First-principles data

[MACE-MPA-0+D3(BJ) (machine-learned potential)] monoclinic In₂Sc₃BN₆ (Pm, monoclinic): formation energy per atom = -0.9 eV per atom
[HSE06] Ge3SiC4 (P-6m2), +2% uniaxial strain along [11-20]: computed minimum direct band gap = 2.228 eV
[HSE06] monoclinic Be₂Ge₂P₃Bi (C2, monoclinic): average electron effective mass = 0.30 m_0
[HSE06+D3] trigonal In₄Ga₂Se₅S (P3m1, trigonal), -1.2% [11̄00] uniaxial strain (remark: doubtful: the cell may not be fully relaxed): m_h* (harmonic average over directions) = 0.333 m_0, E_strain = 1.248 meV atom⁻¹, stress along the uniaxial loading direction (positive for tension) = -1.059 GPa
[r²SCAN] rhombohedral BaCa₂Sc₄O₉ (R3̄m, rhombohedral): atomic volume = 14 Å^3/atom
[r²SCAN] trigonal ordered Ta₀.₅Nb₀.₅P (P3m1, trigonal): formation energy per atom = -0.2 eV per atom
[LDA] L21 NbCo₂Al, at 4 GPa: mean density of states in a window of roughly ±0.2 eV centred on E_F = 0.735 states/eV per atom, ⟨v_F⟩ = 2.298 10⁵ m/s, spin polarization P close to the Fermi level = 2.90 %, highest spin magnetic moment among all atomic sites = 0.799 μB; vs experiment: NbCo2Al (Fm-3m) at ambient pressure: ordered moment 0.67 μB (for Co)
[r²SCAN] orthorhombic BiNbO₄ (bismuth orthoniobate) (Cmc2₁, orthorhombic), +2% [010] uniaxial strain: m_h* (harmonic average over directions) = 1.488 m_0, E_strain = 1.554 meV atom⁻¹, stress along the uniaxial loading direction (positive for tension) = 2.133 GPa
[HSE06] monoclinic Al₂Ga₃N₃As₂ (C2, monoclinic), +3% (001) biaxial strain, out-of-plane dimension fixed: mean NN distance = 2.085 Å, shortest center-to-vertex distance in the Ga coordination polyhedron = 2.036 Å, longest Ga bond length in the first coordination shell = 2.050 Å
[r²SCAN+SOC] orthorhombic Hf₂NbGa (Cmcm, orthorhombic), at the lattice parameters of Hf₂NbAl: computed bandgap energy = 0.0 eV
[rMGGAC] Ta2Pt9Ni (P4/mmm): magnetization M = 0.1 Bohr magnetons per atom
[TASK] triclinic Ag₃Te₆BrCl₂ (P1, triclinic): mean density of states in a window of roughly ±0.4 eV centred on E_F = 0.202 states/eV per atom
[HSE06] hexagonal Fe₃Se₄ (triiron tetraselenide) (P6₃/m, hexagonal): magnetization M = 0.8 Bohr magnetons per atom; vs experiment: Fe3Se4 (C2/m): saturation moment per atom 0.1671 μB (powder, experimental value quoted from Tewari 2020)
[MACE-MPA-0 (machine-learned potential)] tetragonal Mo₂CrRhN (P4/mmm, tetragonal): min. optical phonon freq. at Γ (imag. as negative) = 56.97 cm^-1
[SCAN] monoclinic ordered GeS₀.₄Se₀.₄Te₀.₂ (C2/m, monoclinic): computed bandgap energy = 0.2 eV
[HSE06] trigonal ZrMo₂O₈ (zirconium(IV) molybdate) (P3̄m1, trigonal), at 3 GPa: computed minimum direct band gap = 4.509 eV